First-principles data

CoV2O6 [P-1] by r2SCAN+U -> mean atomic volume 15 Å³ per atom; vs measured: CoV2O6 (C2): volume = 11.12 Å³/atom (diffraction)